Computed values

formula & space group & functional & result & experiment \\
\hline
Cs2PtF6 & Fm-3m & PBE0 & computed min. direct gap 5.95 eV; volumetric mass density 4.90 g/cc & - \\
TlCuS & P4/nmm & HSE06 & computed min. direct gap 1.54 eV & - \\
rhombohedral BaCu2AsF & R-3m, rhombohedral & HSE06 & computed min. direct gap 0.85 eV; volumetric mass density 6.34 g/cc & - \\
trigonal Ba5Ni3Ti2O15 & P-3m1, trigonal & r2SCAN+U & computed min. direct gap 1.48 eV & - \\
CuH & P63mc & HSE06 & computed min. direct gap 2.41 eV & - \\
orthorhombic LaYS3 & Pnma, orthorhombic & HSE06 & computed min. direct gap 3.40 eV & LaYS3 (P21/m): band gap 2.0 eV (at an unstated temperature) \\
rhombohedral RbAcS2 & R-3m, rhombohedral & HSE06 & computed min. direct gap 3.90 eV & - \\
monoclinic CsPdBr3 & P2_1/c, monoclinic & HSE06 & computed min. direct gap 2.51 eV & - \\